Simulation summary

formula & symmetry & method & volume [A^3/atom] & expt. \\
\hline
Hf$_6$Zr$_3$O & Cmc2$_1$, #36 & r2SCAN & 21 & - \\
NaMgSnCl$_6$ & P$\bar{3}$1c, #163 & r²SCAN+rVV10 & 25 & - \\
U$_2$Co$_2$Sn & P4/mbm, #127 & r2SCAN & 19 & - \\
CaRuF6 & C2/m & r²SCAN+rVV10 & 13 & - \\
Yb$_2$Ru$_3$Ga$_{10}$ & P4/mbm, #127 & r2SCAN & 16 & volume 16.40 Å³/atom (293 K, diffraction) \\
Ag$_5$Br$_8$ & C2/m, #12 & r²SCAN+rVV10 & 27 & - \\
Sr$_2$Pt$_4$Sn$_3$Si & P$\bar{4}$m2, #115 & r2SCAN & 22 & - \\
SrAgSn & Imm2, #44 & r2SCAN & 27 & - \\
CaEuNCl & R3m, #160 & r2SCAN & 20 & - \\
Am$_7$O$_{12}$ & R$\bar{3}$, #148 & r2SCAN & 15 & - \\
Li2SiAs2 & Ibam & r2SCAN & 20 & - \\
CuOF$_2$ & C2/m, #12 & r²SCAN+rVV10 & 12 & - \\
SrCo$_2$P$_4$ & I4/mmm, #139 & r2SCAN & 16 & - \\
CuCrTiS4 & Pnma & r2SCAN & 17 & - \\
Co$_3$Ni$_2$Ir$_4$ & C2/m, #12 & r2SCAN & 13 & - \\
Sr2AgO2Cl & R-3m & r2SCAN & 22 & - \\
PaS$_3$ & P2$_1$/m, #11 & r²SCAN+rVV10 & 23 & - \\
BaIn$_2$Sn$_4$ & Cmmm, #65 & r2SCAN & 31 & - \\
Rb3Na2NpO6 & C2/m & r2SCAN & 17 & - \\
TaMnPt$_6$ & P4/mmm, #123 & r2SCAN & 15 & - \\
Cs$_2$OsH$_7$ & C2/c, #15 & r2SCAN & 17 & - \\
VMo$_2$B$_2$ & Cmmm, #65 & r2SCAN & 11 & - \\
Ni3Sb2S2 & I213 & r2SCAN & 17 & - \\
Ca$_2$Pd$_5$Au$_{12}$ & R$\bar{3}$m, #166 & r2SCAN & 19 & - \\
Nb$_{12}$InGa$_3$ & Pmmm, #47 & r2SCAN & 18 & - \\
NdCu9Sn4 & I4/mcm & r2SCAN & 16 & - \\
C$_{14}$H$_{10}$ClN$_3$Pd & C2/c, #15 & r²SCAN+rVV10 & 10 & - \\
Ho$_6$Ni$_2$Sn & Immm, #71 & r2SCAN & 25 & - \\
BaRhPuS$_3$ & Cmcm, #63 & r2SCAN & 23 & - \\
Ni$_5$Pd & Pmmn, #59 & r2SCAN & 11 & - \\
Cs$_2$PuCl$_4$F$_2$ & C2/m, #12 & r²SCAN+rVV10 & 29 & - \\
TlCr$_2$RhO$_8$ & P$\bar{3}$m1, #164 & r2SCAN & 16 & - \\